According to MACE-MPA-0 (machine-learned potential), LaFe2Sn (space group P6_3/mmc) has an elastic constant C44 of 20.86 GPa, a νH of 0.302, an isotropic aggregate VP of 3.974 km s⁻¹, an isotropic aggregate VS of 2.117 km s⁻¹ and a Debye temperature from elastic constants of 251.5 K.

At the r2SCAN meta-GGA level, W2Ru5 (space group R-3m) (under biaxial strain of -1.2% in the (0001) plane) shows a N(E) within ~0.2 eV of EF of 1.067 states/eV per atom, a ΔE vs. the undeformed cell of 8.411 meV per atom and a half-trace of the in-plane stress tensor (compression negative) of -8.091 GPa.

According to r2SCAN meta-GGA, SnGeO4 (space group Cmmm) (-2.4% biaxial strain in the (100) plane) has a largest Ge–ligand distance in the first coordination shell of 1.897 Å and an out-of-plane strain ε⊥ for the (100) orientation of 1.130 %.

According to M06-SX, CrTe5 (space group Cmcm) has a theoretical band gap of 0.00 eV.

According to r2SCAN meta-GGA, Cd3Zn2Se3Te2 (space group Cm) (remark: doubtful) has a mh* (harmonic average over directions) of 0.450 mₑ.

At the r2SCAN meta-GGA level, Mn3NbZn8 (space group P3m1) (at 5 GPa) shows a N(E) within ~0.4 eV of EF of 0.441 states/eV per atom, a DOS spin polarization near EF of -21.04 % and a maximum site-projected spin moment of 3.955 Bohr magnetons.

At the MACE-MPA-0 (machine-learned potential) level, Ga4Si3GeO14 (space group R-3m) shows a lowest zone-center optical phonon frequency (negative if imaginary) of -56.09 cm-1.

At the DFT (PBEsol) level, CaGdPTe (space group R3m) shows a formation energy of -1.55 eV atom⁻¹.

At the HSE06 hybrid DFT level, CsRbWO4 (space group I-4) shows an elastic constant C33 of 16.25 GPa, an elastic constant C44 of 2.05 GPa, a νH of 0.415, an isotropic aggregate VP of 2.333 km s⁻¹, an isotropic aggregate VS of 0.890 km s⁻¹ and a Debye temperature from elastic constants of 95.20 K.

At the DFT (PBEsol) level, PuO (space group R-3m) (uniaxial strain ∥ [1-100]: +2.4%, transverse dimensions constant) shows a net magnetization of 0.00 μB per atom.

According to DFT (PBEsol), Hf4FeCuP2 (space group Pm) (+2% strain applied along the [001] axis) has a V/N of 16.1 Å³/atom.

According to M06-2X, RbIF (space group I4/mmm) has a theoretical band gap of 5.12 eV.

At the r2SCAN meta-GGA level, LaTaO4 (space group Cmc2_1) (under +0.75% shear between [001] and [100]) shows a ΔE vs. the undeformed cell of 0.253 meV per atom and a stress in shear of 0.783 GPa.

According to DFT (PBEsol), hollandite TiO2 (space group I4/m) (remark: doubtful) has a mh* (harmonic average over directions) of 1.874 mₑ. In the lab, TiO2 (anatase, I41/amd) shows a hole mass of 0.8 m_e.

According to BEEF-vdW, Ga4As3N (space group Pm-3m) (remark: doubtful) has a N(E) within ~0.2 eV of EF of 0.566 states/eV per atom.

At the HSE12s level, ScCo2Ga (space group Cmcm) (same cell size and shape as ScPt2Ga) shows a theoretical band gap of 0.00 eV.

At the PET-OMAD-S (machine-learned potential) level, Cu9In4 (space group P-43m) (at 7.5 GPa) shows a V/N of 13.5 Å³/atom.

According to r2SCAN meta-GGA, wurtzite-derived Zn2PN3 (under biaxial strain of -1% in the (001) plane) has a theoretical band gap of 3.22 eV. Experiment gives Zn2PN3 (Cmc21) an optical gap of 3.7 eV (at an unstated temperature, by diffuse reflectance spectroscopy, on a powder).

At the SOGGA level, Mn8CoNi3Al4 (space group P-43m) (remark: doubtful) shows a net magnetization of 0.41 μB per atom.

At the DFT (PBEsol) level, MnNi2As (space group P4/mmm) (-1.6% biaxial strain in the (001) plane) shows a V/N of 11.4 Å³/atom.

According to r2SCAN meta-GGA, Ni5FeCo4 (space group P4/mmm) has a theoretical band gap of 0.00 eV.

According to r²SCAN+D3(BJ), YbCl2 (space group P-3m1) has a V/N of 27.1 Å³/atom. Measurements on YbCl2 (Pbca) find a volume of 25.61 Å³/atom (diffraction).

According to PET-OMat-S (machine-learned potential), Ti2FeN (space group P6_3/mmc) has a V/N of 11.8 Å³/atom.

According to r2SCAN meta-GGA, Nb2VSi2 (space group P4/mbm) has a 589 nm reflectivity of 52.26 %, a refractive index n (λ = 589 nm) of 3.251, a refractive index n (λ = 193 nm) of 2.153 and an Im(ñ) at 193 nm of 2.257.